| Compound | Space group | Case | Functional | Remark | Volume [A^3/atom] | expt. |
|---|---|---|---|---|---|---|
| RbSe₂Ta | P6̄m2 | - | DFT (PBEsol) | - | 22.9 | - |
| TeZn | P6₄22 | +2.25% [0001] uniaxial strain | DFT (PBEsol) | - | 25.3 | unstrained TeZn (F-43m): volume 28.08 Å³/atom (diffraction) |
| Be3ZnS2Se2 | R3m | - | SevenNet-l3i5 (machine-learned potential) | - | 17.4 | - |
| AuIn₃Pd₂ | P4/mmm | - | rVV10 | - | 19.6 | - |
| AsCaSY | R3m | - | DFT (PBEsol) | - | 23.4 | - |
| AlInLa | P6₃/mmc | - | HSE06 hybrid DFT | doubtful: it relaxed to a cell whose proportions differ from the given one's by over 8% | 26.5 | - |
| InIrMgZr | F4̄3m | +1.5% [110] uniaxial strain | TM | - | 17.8 | - |
| OsV₄W | Cmmm | - | DFT (PBEsol) | - | 13.4 | - |
| GaInSSe | Pmn2₁ | - | r2SCAN meta-GGA | doubtful: it relaxed to a cell whose proportions differ from the given one's by over 8% | 24.8 | - |
| Cr₆O | P3̄1m | - | r²SCAN+rVV10 | - | 10.7 | - |
| Y2Rh6BC | Fm-3m | - | HSE06 hybrid DFT | - | 14.2 | - |
| CNiSr | P4₂/mmc | - | HSE06 hybrid DFT | - | 17.8 | - |
| LaY₃ | P6̄m2 | - | vdW-DF2 | - | 35.6 | - |
| Na₃SSe₃Ta | R3m | - | DFT (PBEsol) | - | 43.7 | - |
| CaCdF₄ | P4/mmm | superlattice with 1/1 periodicity | DFT (PBEsol) | - | 13.2 | - |
| Cr₂In | I4/mmm | - | DFT-LDA | - | 13.7 | - |
| BaMgOPo | P6₃mc | - | r2SCAN meta-GGA | - | 28.6 | - |
| AlMg₂Sn | I4/mmm | - | SCAN+rVV10 | - | 20.8 | - |
| HfSiTi | P6̄2m | - | BLYP | - | 17.9 | - |
| Al₇As₈Ga | P3m1 | - | PET-OMAD-S (machine-learned potential) | - | 22.9 | - |
| PdSc₂Si₂ | P4/mbm | - | DFT (PBEsol) | - | 16.5 | - |
| CdO₆PbSb₂ | R3 | - | DFT-LDA | - | 14.7 | - |
| CdSnPAs | Cc | - | DFT-LDA | - | 26.0 | - |
| In₂SeTe | P1 | - | PBEsol+D3(BJ) | doubtful: it relaxed to a cell whose proportions differ from the given one's by over 8% | 26.9 | - |